Computed values

| formula | space group | experiment | method | result |
|---|---|---|---|---|
| fcc Ir | Fm-3m | C44 262 GPa (fcc), Poisson's ratio 0.26, longitudinal speed of sound 5.38 km/s (298 K), transverse speed of sound 3.145 km/s (298 K, quasi-isotropic), Debye temperature 420 K (low-temperature value) | vdW-DF-cx | elastic stiffness c44 280.4 GPa; Poisson's ratio (Voigt–Reuss–Hill average) 0.242; vL (polycrystal) 5.583 km s⁻¹; transverse elastic wave velocity in the polycrystal 3.257 km s⁻¹; Debye temperature derived from elastic moduli 444.0 K |
| Mg5Zn2Se3Te4 | R3m | - | PET-OMAD-S (machine-learned potential) | elastic stiffness c44 11.11 GPa; Poisson's ratio (Voigt–Reuss–Hill average) 0.349; vL (polycrystal) 3.836 km s⁻¹; transverse elastic wave velocity in the polycrystal 1.848 km s⁻¹; Debye temperature derived from elastic moduli 202.0 K |
| SnSi7C3Ge5 | R3m | - | PET-OMat-S (machine-learned potential) | elastic stiffness c44 51.17 GPa; Poisson's ratio (Voigt–Reuss–Hill average) 0.249; Vickers hardness HV from an empirical formula 8.034 GPa; vL (polycrystal) 6.225 km s⁻¹; transverse elastic wave velocity in the polycrystal 3.600 km s⁻¹; Debye temperature derived from elastic moduli 453.4 K |
| SrNiTeO6 | P312 | - | MACE-MPA-0+D3(BJ) (machine-learned potential) | elastic stiffness c44 37.33 GPa; Poisson's ratio (Voigt–Reuss–Hill average) 0.311; vL (polycrystal) 5.565 km s⁻¹; transverse elastic wave velocity in the polycrystal 2.913 km s⁻¹; Debye temperature derived from elastic moduli 409.1 K |